Simulation summary

When HfNbC2 (space group P4/mmm) (1 + 1 superlattice) is calculated with PBEsol, the energy of formation is -0.8 eV/atom.

We ran LDA on 2H-SnS2 (space group P-3m1) (-1.5% biaxial strain in the (0001) plane, other dimensions held) and found that its mean electron mass is 0.31 m_e.

When CsCl-type MgPd (space group Pm-3m) (-1% biaxial strain in the (001) plane) is calculated with r2SCAN, the resistivity times mean free path, ρλ (along c) is 8.397 10⁻¹⁶ Ω m² and the mean in-plane stress, positive in tension is 1.305 GPa.

When hexagonal Na3Sb (space group P63/mmc) is calculated with LDA, the hole mass (harmonic mean over directions) is 0.199 m_e.

We ran PBEsol on hexagonal sodium phosphide (space group P63/mmc, hexagonal) (under biaxial strain of -2% in the (0001) plane) (remark: without LO-TO splitting) and found that its top optical phonon is 256 cm-1.

When Ti3AlB (space group Pm-3m) is calculated with PBEsol, the energy of formation is -0.4 eV/atom.

We ran PBE on CdI2-type palladium ditelluride (ε_biax = +1.6% in the (0001) plane, all other strains zero) and found that its calculated band gap is 0.0 eV. In experiments on unstrained PdTe2 (P-3m1), the band gap is 0 eV (a metal, no gap).

When ScAlN2 (space group R-3m, rhombohedral) is calculated with PBEsol, the lowest optical phonon at the zone centre (negative if imaginary) is 217.2 cm⁻¹, the mean lattice thermal conductivity at 300 K is 26.32 W/(m K), the lattice thermal conductivity across the c axis at 300 K is 26.48 W/(m K) and the mean lattice thermal conductivity at 300 K with a single isotope of each element is 26.33 W/(m K).